Computed values

| crystal | space group | case | theory | remark | result | experiment |
|---|---|---|---|---|---|---|
| WPI | P-6m2, #187 | - | SCAN | - | density of states within about 0.2 eV of the Fermi level 0.503 states/eV per atom | - |
| tantalum vanadium nitride (TaVN2) | Pmm2, #25 | -1% [100] uniaxial strain | PBEsol | doubtful | density of states within about 0.2 eV of the Fermi level 0.105 states/eV per atom | - |
| Al2NP | P-4m2, #115 | - | MACE-MPA-0 (machine-learned potential) | - | energy of formation -0.84 eV/atom | - |
| rhombohedral Al4C3 | R-3m, #166 | - | PBEsol | - | lattice constant a 3.339 Å; lattice constant c 24.99 Å; density 2.973 g/cm³; mean distance to the nearest neighbour 1.966 Å; shortest distance from Al to its first shell of neighbours 1.920 Å; longest distance from Al to its first shell of neighbours 2.170 Å | a = 3.338, c = 24.989 Å (X-ray diffraction), density = 2.99 g/cm³ (hexagonal) |
| rock salt NaF | - | -1% [110] uniaxial strain | PBE0@PBE | - | theoretical band gap 9.04 eV | unstrained NaF (NaCl structure, Fm-3m): band gap = 11.6 eV |
| BaCu intermetallic | P63/mmc, #194 | - | PBE+SOC | - | volume 36.1 Å³/atom | - |
| InAlSeTe | P3m1 | -0.8% biaxial strain in the (0001) plane | GLLB-SC | doubtful | mean electron mass 0.45 m_e | - |
| nickel aluminum germanide (Ni9Al2Ge) | P-3m1, #164 | - | PBEsol | - | largest spin moment on one atom 0.161 μB | - |